| formula | space group | case | functional | remark | result | observed |
|---|---|---|---|---|---|---|
| HfSiC2 | R3m | at 6 GPa | PBE | - | relative volume variation -3.428 % | - |
| Ni2MnIn | Fm-3m | - | PW91 | - | magnetic moment 1.1 Bohr magnetons per atom | saturation moment per atom 1.085 μB (low-temperature magnetization) |
| Ga2AlP2As | P3m1 | - | PBE | - | electron effective mass m* 0.10 mₑ | - |
| cubic AlN | F-43m | +1% biaxial strain in the (111) plane | PBE | - | minimum optical phonon frequency ω_min at the Γ point (imaginary modes negative) 616.8 cm^-1; orientationally averaged electronic relative permittivity ε_r,∞ 4.670; long-wavelength refractive index n_∞ averaged over polarisation directions 2.161; Δn (n_e − n_o) -0.011 | unstrained AlN (wurtzite, P63mc): refractive index 2.15 (300 K, infrared); unstrained AlN (zinc blende, F-43m): electronic permittivity 4.2 |
| GaB2N3 | Imm2 | -1.6% biaxial strain in the (001) plane | HSE06@PBE | - | theoretical band gap 4.0 eV | - |
| Sr3Si2P4 | C2/c | - | PBEsol | - | minimum optical phonon frequency ω_min at the Γ point (imaginary modes negative) 67.39 cm^-1 | - |
| SnCdO2 | P4mm | - | PBE+D3(BJ) | - | mean atomic volume 17 Å^3/atom | - |
| InGaAl2N4 | I-42m | - | PBEsol+D3(BJ) | doubtful: it includes the strain energy of another functional's geometry | relative energy E_rel (reference: I-4 ordering) 6.506 meV/atom | - |